DFT results

TiS₃, free-standing 2D crystal by LDA → mean in-plane stiffness (2D Young's modulus) 91.37 N/m
Si3Ge2Sn (space group P3m1), (11-20) surface, 8.1 Å film, hydrogen-capped by HSE06@PBE → conduction band minimum below the vacuum level 3.14 eV
In (space group P63/mmc) by LDA → atomic volume 24.8 Å^3/atom; vs measured: In (I4/mmm): volume 26.02 Å³/atom (diffraction)
Cd₂MgZnS₃Te (space group No. 6), substitutional Tl on the Cd site (next to 3 S and 1 Te), site fraction 1/8 by r²SCAN → lattice constant a 6.810 Å, lattice constant b 4.211 Å, lattice constant c 7.218 Å, mean distance between the dopant and its 4 nearest neighbours 2.817 Å, atomic volume change ΔΩ/Ω0 1.613 %
Ir₃Pt(0001) surface (space group No. 194), film thickness 9.0 Å by r²SCAN (remark: doubtful) → DOS within ~0.2 eV of EF 1.578 states/eV per atom
Ca₂Au₂Pb (space group No. 127) by PBEsol+D3(BJ) (remark: doubtful) → DOS within ~0.2 eV of EF 0.389 states/eV per atom
Co₃NiSi₈ (space group No. 221), substitutional In on the Si site, site fraction 1/16 by PBEsol (remark: doubtful: it includes the strain energy of another functional's geometry) → substitutional energy 1.97 eV
W₂S₃Se (space group No. 156), substitutional P on the Se site, site fraction 1/4 by PET-OMat-S+D3(BJ) (machine-learned potential) → substitutional energy 0.82 eV
InGaSSe (space group No. 160), free-standing 2D crystal, 1 monolayer by r²SCAN+D3(BJ) → cleaving energy 0.27 J/m^2
NiMg(110) surface (space group No. 221), film thickness 6.4 Å by PBEsol → DOS within ~0.2 eV of EF 0.519 states/eV per atom
SnPtS₂Se₂ (space group No. 6) by PBE → theoretical minimum vertical band gap 0.541 eV
Ge₃SiO₈ (space group No. 3), neutral interstitial F atom, 24-atom supercell, elemental reference states by PBE → formation enthalpy 3.77 eV
Ge2Si (space group P3m1), (11-20) surface, 5.9 Å film, hydrogen-capped by PET-OMat-S (machine-learned potential) → surface energy γ relative to the bulk crystal and gas-phase H₂ 0.177 J/m^2
PaPt₃(0001) surface (space group No. 194), film thickness 7.5 Å by r²SCAN → DOS within ~0.2 eV of EF 0.928 states/eV per atom
GeS₂ (space group No. 154) by PBEsol → formation enthalpy -0.26 eV/atom; vs measured: GeS2 (P21/c): formation enthalpy -125 kJ/mol, or -0.431 eV per atom (at 298 K, by fluorine bomb calorimetry)
Ta₃V₂C₅(001) surface (space group No. 71), film thickness 7.7 Å by PBE → DOS within ~0.2 eV of EF 0.525 states/eV per atom